Simulation summary

With DFT (r2SCAN), we obtain for KI (potassium iodide) [Fm3̄m, #225] (at 8 gigapascals) a lattice parameter along the a axis of 6.411 Å, a density of 4.184 g/cm³, a mean nearest-neighbour (NN) spacing of 3.206 Å, a shortest K nearest-neighbour distance of 3.206 Å, a longest K bond length in the first coordination shell of 3.206 Å and a relative volume variation of -26.21 %. In the lab, KI (B1, Fm-3m) at ambient pressure shows a density of 3.13 g/cm³. In the lab, KI (Fm-3m) at ambient pressure shows a = 7.07 Å. With DFT (PBEsol), we obtain for TaCuAl10 [R-3] (-2% uniaxial strain along [0001]) a lattice parameter along the a axis of 5.015 Å, a c of 25.81 Å, a density of 4.556 g/cm³, a mean nearest-neighbour (NN) spacing of 2.689 Å, a shortest Ta nearest-neighbour distance of 2.740 Å and a longest Ta bond length in the first coordination shell of 2.896 Å. Calculations on CaMgMnO4 [Fmm2] with DFT (PBEsol) yield a lattice parameter along the a axis of 5.151 Å, a b of 5.152 Å, a c of 11.35 Å, a density of 4.043 g/cm³ and a mean nearest-neighbour (NN) spacing of 1.924 Å. With PBE+D3(BJ), we obtain for MoVS4 [P-6m2] a lattice parameter along the a axis of 3.143 Å, a c of 11.81 Å, a density of 4.521 g/cm³ and a mean nearest-neighbour (NN) spacing of 2.369 Å. With DFT (PBEsol), we obtain for the Fe-Co-Pt compound Fe₃Co₂Pt [P4/mmm, #123] a lattice parameter along the a axis of 3.768 Å, a c of 9.967 Å, a density of 11.28 g/cm³, a mean nearest-neighbour (NN) spacing of 2.482 Å, a shortest Co nearest-neighbour distance of 2.414 Å and a longest Co bond length in the first coordination shell of 2.665 Å. With PBE+D3(BJ), we obtain for ordered TaS₁.₅Se₀.₅ [P3m1, #156] a lattice parameter along the a axis of 3.331 Å, a c of 11.92 Å, a density of 7.784 g/cm³ and a mean nearest-neighbour (NN) spacing of 2.487 Å. With PBE+D3(BJ), we obtain for AuSbPI [Pmc2₁, #26] (at 1 gigapascals) a lattice parameter along the a axis of 4.114 Å, a b of 5.105 Å, a c of 9.130 Å, a density of 8.254 g/cm³, a mean nearest-neighbour (NN) spacing of 2.651 Å and a shortest Au nearest-neighbour distance of 2.487 Å. With r2SCAN+D3(BJ), we obtain for ordered Hf₀.₅Zr₀.₅SeTe [P2/m, #10] (-1.2% [001] uniaxial strain) a lattice parameter along the a axis of 6.595 Å, a b of 3.883 Å, a c of 6.610 Å, a density of 6.710 g/cm³, a mean nearest-neighbour (NN) spacing of 2.739 Å and a shortest Te nearest-neighbour distance of 2.876 Å. Calculations on the calcium gallium nitride CaGaN [P4/nmm, #129] (-0.8% biaxial strain parallel to (001)) with DFT (PBEsol) yield a lattice parameter along the a axis of 3.510 Å, a c of 7.489 Å, a density of 4.456 g/cm³, a mean nearest-neighbour (NN) spacing of 2.032 Å, a shortest N nearest-neighbour distance of 1.846 Å and a longest N bond length in the first coordination shell of 1.846 Å. Measurements on unstrained CaGaN (Z phase, filled θ-CuTi type, P4/nmm) find a = 3.57, c = 7.558 Å. Measurements on unstrained CaGaN (phase not stated) find a density of 4.268 g/cm³ (tetragonal, X-ray density). With DFT (PBEsol), we obtain for ordered Zr₀.₅Ti₀.₅N [R3̄m, #166] (+2% biaxial strain parallel to (0001)) a lattice parameter along the a axis of 3.171 Å, a c of 14.92 Å, a density of 6.409 g/cm³, a mean nearest-neighbour (NN) spacing of 2.193 Å, a shortest Zr nearest-neighbour distance of 2.256 Å and a longest Zr bond length in the first coordination shell of 2.256 Å. Calculations on ordered Sn₀.₅Si₀.₅O₂ [Cmmm, #65] (-1.5% biaxial strain parallel to (001)) with DFT (PBE) yield a lattice parameter along the a axis of 6.233 Å, a b of 6.408 Å, a c of 3.010 Å, a density of 5.822 g/cm³, a mean nearest-neighbour (NN) spacing of 1.841 Å and a shortest Sn nearest-neighbour distance of 2.035 Å. With DFT (r2SCAN), we obtain for ordered InP₀.₂₅As₀.₇₅ [I4̄2m, #121] a lattice parameter along the a axis of 6.058 Å, a c of 12.11 Å, a density of 5.343 g/cm³ and a mean nearest-neighbour (NN) spacing of 2.597 Å. With DFT (PBE), we obtain for Ag₂KAsO₄ [I4̄2m, #121] (-1.5% [110] uniaxial strain) a lattice parameter along the a axis of 5.966 Å, a c of 7.267 Å, a density of 5.058 g/cm³, a mean nearest-neighbour (NN) spacing of 2.039 Å, a shortest O nearest-neighbour distance of 1.737 Å and a longest O bond length in the first coordination shell of 1.739 Å. When unstrained Ag2KAsO4 (I-42m) is measured, a = 5.903, c = 7.082 Å (293 K, diffraction). Calculations on the potassium sodium vanadium oxide KNaVO₃ [C2/c, #15] with PBE+U yield a lattice parameter along the a axis of 5.827 Å, a b of 11.08 Å, a c of 5.496 Å and an angle β between the conventional lattice vectors a and c of 99.00 degrees. Calculations on ordered Ta₀.₇₅Nb₀.₂₅Ru [I4/mmm, #139] (at 4 gigapascals) with DFT (PBE) yield a lattice parameter along the a axis of 4.311 Å, a c of 13.59 Å, a density of 13.67 g/cm³, a mean nearest-neighbour (NN) spacing of 2.714 Å, a shortest Ru nearest-neighbour distance of 2.683 Å and a longest Ru bond length in the first coordination shell of 3.203 Å. Calculations on the molybdenum titanium telluride MoTiTe₄ [P4/mmm, #123] (-0.75% biaxial strain parallel to (001)) with DFT (PBEsol) yield a lattice parameter along the a axis of 4.703 Å, a c of 6.729 Å, a density of 7.300 g/cm³, a mean nearest-neighbour (NN) spacing of 2.878 Å, a shortest Ti nearest-neighbour distance of 2.912 Å and a longest Ti bond length in the first coordination shell of 2.912 Å. Calculations on CdAl2SnO6 [P-3m1] (+1.5% biaxial strain in the (0001) plane) with r2SCAN+D3(BJ) yield a lattice parameter along the a axis of 3.201 Å, a density of 5.567 g/cm³, a mean nearest-neighbour (NN) spacing of 1.912 Å, a shortest Al nearest-neighbour distance of 1.697 Å and a longest Al bond length in the first coordination shell of 1.902 Å. Calculations on CrNaTeS₄ [P2/m, #10] (-3% [010] uniaxial strain) with DFT (PBE) yield a lattice parameter along the a axis of 6.457 Å, a b of 3.584 Å, a c of 7.307 Å, a density of 3.340 g/cm³, a mean nearest-neighbour (NN) spacing of 2.525 Å and a shortest S nearest-neighbour distance of 2.433 Å. With PBE+U, we obtain for VPt₃O₄F₃ [R3, #146] a lattice parameter along the a axis of 10.96 Å and a c of 5.314 Å. Calculations on CaBa₂B₂O₆ [C2/m, #12] (-1% biaxial strain parallel to (001)) with DFT (PBEsol) yield a lattice parameter along the a axis of 9.558 Å, a b of 5.370 Å, a c of 6.624 Å, a density of 4.826 g/cm³, a mean nearest-neighbour (NN) spacing of 1.715 Å and a shortest O nearest-neighbour distance of 1.384 Å. In the lab, CaBa2B2O6 (C2/m) shows a = 9.636, b = 5.432, c = 6.635 Å (crystal structure determination by diffraction, on the paper's own axes). With DFT (LDA), we obtain for ZrTiSi2 [Pmc21] (+1% uniaxial strain along [100]) a lattice parameter along the a axis of 3.715 Å, a b of 5.104 Å, a c of 6.669 Å, a density of 5.128 g/cm³, a mean nearest-neighbour (NN) spacing of 2.522 Å and a shortest Zr nearest-neighbour distance of 2.614 Å. Calculations on Sn₆SiO₈ [P6₃mc, #186] with DFT (PBE) yield a lattice parameter along the a axis of 7.412 Å, a c of 12.05 Å, a density of 5.029 g/cm³ and a mean nearest-neighbour (NN) spacing of 1.957 Å. In experiments on it, a = 7.374, c = 11.96 Å (diffraction). Calculations on the hafnium niobium nitride Hf₃NbN₄ [R3̄m, #166] with DFT (PBE) yield a lattice parameter along the a axis of 3.191 Å, a c of 31.14 Å, a density of 12.41 g/cm³, a mean nearest-neighbour (NN) spacing of 2.243 Å, a shortest N nearest-neighbour distance of 2.220 Å and a longest N bond length in the first coordination shell of 2.271 Å. Calculations on Zn4Ga2O7 [P63/mmc] (+1.5% uniaxial strain along [11-20]) with DFT (PBEsol) yield a lattice parameter along the a axis of 3.191 Å, a c of 32.85 Å, a density of 5.812 g/cm³, a mean nearest-neighbour (NN) spacing of 1.957 Å, a shortest Ga nearest-neighbour distance of 1.852 Å and a longest Ga bond length in the first coordination shell of 2.095 Å. With PBE+U, we obtain for the rubidium thallium chromium fluoride Rb₂TlCrF₆ [Fm3̄m, #225] a lattice parameter along the a axis of 9.208 Å. With PBE+D3(BJ), we obtain for AlB₅N₆ [P6̄m2, #187] a lattice parameter along the a axis of 2.644 Å, a c of 19.51 Å, a density of 2.320 g/cm³ and a mean nearest-neighbour (NN) spacing of 1.526 Å. With DFT (PBE), we obtain for Co2PtPd [P4mm] (-2.4% biaxial strain in the (110) plane) a lattice parameter along the a axis of 2.683 Å, a c of 21.92 Å, a density of 13.26 g/cm³, a mean nearest-neighbour (NN) spacing of 2.596 Å, a shortest Pd nearest-neighbour distance of 2.590 Å and a longest Pd bond length in the first coordination shell of 2.683 Å. With DFT (PBEsol), we obtain for the zinc nickel oxide ZnNi₃O₄ [R3̄m, #166] (+2% biaxial strain parallel to (0001)) a lattice parameter along the a axis of 6.008 Å, a c of 7.016 Å, a density of 6.937 g/cm³, a mean nearest-neighbour (NN) spacing of 2.092 Å, a shortest Ni nearest-neighbour distance of 2.092 Å and a longest Ni bond length in the first coordination shell of 2.092 Å. Calculations on the Mn-Ga-Sn compound Mn₆GaSn [P6̄m2, #187] (non-spin-polarized) with DFT (PBEsol) yield a lattice parameter along the a axis of 5.220 Å, a c of 4.073 Å, a density of 8.950 g/cm³ and a mean nearest-neighbour (NN) spacing of 2.449 Å. With DFT (PBEsol), we obtain for NiWO4 [P2/c] (spins ferromagnetic) a lattice parameter along the a axis of 4.532 Å, a b of 5.625 Å, a c of 4.907 Å, a density of 8.137 g/cm³, a mean nearest-neighbour (NN) spacing of 1.885 Å and an angle β between the conventional lattice vectors a and c of 90.05 degrees. Experiment gives NiWO4 (monoclinic wolframite, P2/c) a = 4.599, c = 4.907 Å (diffraction, on the paper's own axes). With DFT (PBEsol), we obtain for cristobalite-type boron arsenate a lattice parameter along the a axis of 4.522 Å, a c of 6.814 Å, a density of 3.569 g/cm³, a mean nearest-neighbour (NN) spacing of 1.515 Å, a shortest B nearest-neighbour distance of 1.473 Å and a longest B bond length in the first coordination shell of 1.473 Å. In experiments on it, a = 4.459, c = 6.796 Å (tetragonal) and the density is 3.64 g/cm³ (tetragonal, 298 K). With DFT (PBEsol), we obtain for the yttrium scandium gallium nitride Y₂Sc₂GaN₅ [R3m, #160] (-1% biaxial strain parallel to (0001)) a lattice parameter along the a axis of 3.230 Å, a c of 39.42 Å, a density of 5.700 g/cm³, a mean nearest-neighbour (NN) spacing of 2.255 Å, a shortest N nearest-neighbour distance of 2.187 Å and a longest N bond length in the first coordination shell of 2.366 Å.